DFT results

Compound	Symmetry	System	experiment	Functional	Plasma energy of the free electrons [eV]
Y5N3S2	R-3m	-	-	r2SCAN, from the optical spectrum	4.08
ScIr2O6	P-31m	-	-	r2SCAN, from the optical spectrum	1.69
K2AgAu2	Immm	wavelength: 633, thickness: 10	-	PBEsol, from the optical spectrum	4.53
Cu7S3Cl4	I-4m2	-	-	r2SCAN, from the optical spectrum	2.76
Sc3O4	Pm-3m	-	-	r2SCAN, from the optical spectrum	4.48
Al20Si4P15	Pmma	wavelength: 555, thickness: 200	-	r2SCAN, from the optical spectrum	2.52
Zr5Al3C	P63/mcm	-	-	r2SCAN, from the optical spectrum	3.45
La4In3	I4/mmm	-	-	r2SCAN, from the optical spectrum	2.82
ScCd2	P6222	-	-	r2SCAN, from the optical spectrum	3.42
PdCuGe	P-62m	-	-	r2SCAN, from the optical spectrum	5.90
Tl3TaS2	P-6m2	-	-	r2SCAN+rVV10, from the optical spectrum	5.62
SrNiH3	Pm-3m	-	-	r2SCAN, from the optical spectrum	4.90
CuAl2S4	Fd-3m	-	-	r2SCAN, from the optical spectrum	2.60
MgHf2N3	P63/mmc	-	-	r2SCAN, from the optical spectrum	3.90
niobium diselenide (NbSe2)	P63/mmc	wavelength: 633, thickness: 10	plasma energy = 1.21 eV (along c, from the integrated optical conductivity, on a single crystal)	PBEsol, from the optical spectrum	3.26
Pd5Cu5B2	F-43m	-	-	r2SCAN, from the optical spectrum	3.15